DFT results

DFT (PBEsol) gives orthorhombic perovskite LaO3Sc a D_calc of 5.875 g/cc, an average distance from each atom to its closest neighbor of 2.147 Å, an a of 5.773 Å, a cell parameter along the b axis of 8.047 Å, a lattice parameter c of 5.642 Å and an average nearest-neighbor distance at the 6-coordinate Sc site of 2.099 Å. Measurements on it find a density of 5.786 g/cm³ (perovskite, from unit-cell volume) and a = 5.794, b = 8.095, c = 5.678 Å (295 K, on the paper's own axes). DFT (PBE) gives AgF3Li2 [I4/mmm] a D_calc of 4.051 g/cc, an average distance from each atom to its closest neighbor of 2.010 Å, an a of 3.352 Å, a lattice parameter c of 13.04 Å and an average nearest-neighbor distance at the 6-coordinate Ag site of 2.378 Å.